Calculated properties

fluorite-type F₂Mg, uniaxial strain ∥ [110]: -3% / vdW-DF-cx / E_strained − E_unstrained 1.793 meV per atom / axial stress under uniaxial loading (tensile positive) -1.889 GPa
B2 MnNi, at a pressure of 16 GPa / revPBE / density of states at the Fermi energy 0.799 states/eV per atom / ⟨vF⟩ 3.456 10⁵ m/s / spin polarization near the Fermi level -69.71 % / maximum site-projected spin moment 3.287 μB
orthorhombic ordered PbZr₀.₅Ti₀.₅O₃ [Amm2] / DFT (r2SCAN) / formation energy -2.66 eV/atom
orthorhombic ordered Ta₀.₅Nb₀.₅P [Imm2], uniaxial strain ∥ [010]: -1% / MACE-MPA-0 (machine-learned potential) / E_strained − E_unstrained 1.501 meV per atom / axial stress under uniaxial loading (tensile positive) -3.124 GPa
orthorhombic Ba₃P₄ [Fdd2] / TASK / theoretical bandgap 1.02 eV
triclinic GeSi₄Sn [P1̄], -1.5% axial strain along [010] at fixed cross-section / GFN1-xTB (tight binding) / E_strained − E_unstrained 2.382 meV per atom / axial stress under uniaxial loading (tensile positive) -2.160 GPa
orthorhombic InPtZn [Imma] / LDA (VWN) / N(E) within ~0.2 eV of EF 0.333 states/eV per atom
CaMgFe4O8 [R3m] / PET-OMat-S (machine-learned potential) / VRH shear modulus G 68.11 GPa / Young's modulus (Voigt–Reuss–Hill average) 176.2 GPa / C11 246.9 GPa / C12 100.5 GPa / C13 85.00 GPa / C33 242.8 GPa
monoclinic AgCo₂O₈P₂ [P2₁/c] / PBE+U / atomic volume 12.4 Å^3/atom
Ga4Sb3Bi [P1], Cm order with 42% unlike pairs / vdW-DF2 / atomic volume 34.8 Å^3/atom
Mo [Fm-3m] / DFT (r2SCAN) / N(E) within ~0.2 eV of EF 1.209 states/eV per atom / ⟨vF⟩ 5.571 10⁵ m/s
rock-salt TlBr [Fm-3m] / WC / theoretical bandgap 2.20 eV; vs measured: TlBr (cubic, Pm-3m): band gap = 2.68 eV (298 K)
cubic Li₈OS₃ [Pm3̄m], (001) in-plane biaxial strain of +1.5% / DFT-PBE / hole effective mass (harmonic mean over directions) 0.792 mₑ / E_strained − E_unstrained 2.079 meV per atom / average in-plane stress (σxx + σyy)/2 (tensile > 0) 1.606 GPa
TiTaO4 [Cmmm] / LDA+U / N(E) within ~0.2 eV of EF 0.463 states/eV per atom / spin polarization near the Fermi level 55.08 % / maximum site-projected spin moment 0.430 μB
rock-salt CGe [Fm3̄m] / revTPSS / theoretical bandgap 0.00 eV
cubic H₆Mg₂Os [Fm3̄m], (111) in-plane biaxial strain of -1% / DFT-PBE / theoretical bandgap 3.35 eV
Ca2AlTaO6 [I4/m] / DFT (LDA) / formation energy -3.51 eV/atom
cubic ordered In₀.₇₅Ga₀.₂₅As [P4̄3m] / DFT-PBE / atomic volume 28.1 Å^3/atom
trigonal CdHg₂S₃ [P3m1] / Stillinger-Weber (force field) / C44 26.37 GPa / Poisson's ratio νH in the Hill approximation 0.306 / longitudinal sound velocity vl (polycrystalline) 3.949 km s⁻¹ / aggregate shear-wave velocity VS 2.087 km s⁻¹ / Debye temperature (elastic) 237.4 K
HgZnSe2 [R3m], -1% biaxial strain in the (0001) plane / DFT-PBEsol / E_strained − E_unstrained 1.738 meV per atom / average in-plane stress (σxx + σyy)/2 (tensile > 0) -0.933 GPa
tetragonal Li₂S₇SrTa₂ [I4/mmm] / DFT-PBEsol / crystallographic density Dx 4.837 g/cm³ / ⟨dNN⟩ 2.469 Å / a 4.854 Å / unit cell dimension c 20.04 Å / average S-site bond length (first coordination sphere) 2.481 Å
cubic Br₆Cs₂Se [Fm3̄m], uniaxial strain ∥ [111]: -1.2% / DFT (r2SCAN) / theoretical smallest direct gap 2.301 eV
InS₃Sc, 2D form, same cell size and shape as BiScS₃ / DFT-PBEsol / CBM depth below vacuum 5.85 eV
Al6P5As [P3m1], at 2 GPa / rSCAN / electron effective mass 0.32 mₑ
VOBr, sheet, +0.75% biaxial strain in its plane / DFT (r2SCAN) / theoretical bandgap 0.26 eV
AgCuAl3 [P2/m] / PET-OMat-S (machine-learned potential) / VRH shear modulus G 30.43 GPa / Young's modulus (Voigt–Reuss–Hill average) 81.42 GPa
TiV4Si3 [I4/mcm] / PET-OMAD-S (machine-learned potential) / atomic volume 13.0 Å^3/atom
Ti3SeS2 [P-6m2], +1% uniaxial strain along [0001], other dimensions held / DFT-PBE / theoretical bandgap 0.00 eV
cubic AlCr₄CuS₈ [F4̄3m], under biaxial strain of +2% in the (111) plane, other dimensions fixed / DFT-PBEsol / net magnetic moment μ 0.86 μB per atom
orthorhombic ordered BaZr₀.₅Ti₀.₅O₃ [Amm2], (100) in-plane biaxial strain of +2% / DFT-PBE / E_strained − E_unstrained 6.670 meV per atom / average in-plane stress (σxx + σyy)/2 (tensile > 0) 3.468 GPa
EuGe2-type BaSi₂, (0001) in-plane biaxial strain of -3% / PET-MAD-S 1.6 (machine-learned potential) (remark: without LO-TO splitting) / highest-frequency Γ mode without LO–TO splitting 462 cm^-1; vs measured: BaSi2 (orthorhombic, Pnma): highest zone-centre phonon = 486 cm⁻¹ (film, Raman microscopy)
β-quartz O₂Si / LAK (remark: doubtful: it includes the strain energy of another functional's geometry) / E − E(P1) -59.62 meV per atom